Computed values

- TaO2 (P2_1/c): rSCAN (remark: doubtful: it includes the strain energy of another functional's geometry) formation energy -2.9 eV per atom
- BiOF (R-3m): HSE06+BSE binding energy of the first direct exciton 0.415 eV, n(589 nm) with excitonic effects 2.296 [measured: BiOF (zavaritskite, P4/nmm): refractive index = 2.213 (at 589 nm)]
- GeTiSe3 (R-3), under 1.5 GPa pressure: r2SCAN+D3(BJ) volume 22 Å³ per atom
- δ-Ni3Nb: r2SCAN+rVV10 mean density of states in a window of roughly ±0.2 eV centred on EF 0.617 states/eV per atom
- palmierite-type Nb2Ba3O8, biaxially strained by -0.5% in the (0001) plane: DFT (PBEsol) volume 17 Å³ per atom [measured: unstrained Nb2Ba3O8 (R-3m): volume = 17.29 Å³/atom (diffraction)]
- SnSi8C (R3m): HSE06 hybrid DFT computed bandgap 0.0 eV
- Co2S (Cmcm), at 2 GPa: r2SCAN+D3(BJ) mean density of states in a window of roughly ±0.2 eV centred on EF 0.837 states/eV per atom
- ordered Mg0.5Cd0.5CuO2 (Cmmm): DFT-LDA mean density of states in a window of roughly ±0.2 eV centred on EF 0.393 states/eV per atom